Formula, Symmetry, System, lab value, Method, Result
TaRh4Al5, P4/mmm, -, -, rSCAN, theoretical E_g 0.00 eV
SnSr2Ba2GeS8, Pm, -, -, HSE06, mean distance d_avg of the 4 nearest atoms from the Sn site 2.364 Å
Ti5ZrS8, Cmmm, -1.5% uniaxial strain along [001], -, r²SCAN, density of states within about 0.4 eV of the Fermi energy 0.713 states/eV per atom; longitudinal stress in uniaxial tension (+) or compression (−) -2.201 GPa
TiLaO3, Imma, -, TiLaO3 (Pm-3m): volume 12.05 Å³/atom (diffraction), r²SCAN, atomic volume 12.2 Å^3/atom
Cu4Ag3InCo2, Amm2, -, -, HSE06, theoretical E_g 0.00 eV
PdTa2Sb3, P-4m2, on the lattice of Hf2PdSb3, -, PBEsol, elastic stiffness coefficient c33 182.3 GPa; elastic stiffness coefficient c44 45.65 GPa; Hill-averaged Poisson ratio 0.292; polycrystalline longitudinal elastic wave velocity v_l 3.919 km/s; aggregate shear-wave velocity V_S 2.123 km/s; θ_D from elastic constants 253.7 K
Ag7Cu, Fm-3m, -, -, MACE-MPA-0 (machine-learned potential), lowest Γ-point phonon frequency excluding acoustic modes (imaginary reported as negative) 49.43 cm⁻¹
ZrSrO3, Pnma, -, -, optB86b-vdW, theoretical lowest direct bandgap 3.816 eV
Co4Ni5Pt, Amm2, +3.6% shear strain between [100] and [001], -, HSE06, theoretical E_g 0.00 eV
CsRb2MnO4, I-4, -, -, mBJ, magnetization M 0.25 μ_B/atom
Sc4GeSe3, P2/c, -2% biaxial strain in the (001) plane, -, PBEsol, atomic volume 19.4 Å^3/atom
ScNbZr2Ti4As4, Amm2, -, -, PBEsol, atomic volume 16.8 Å^3/atom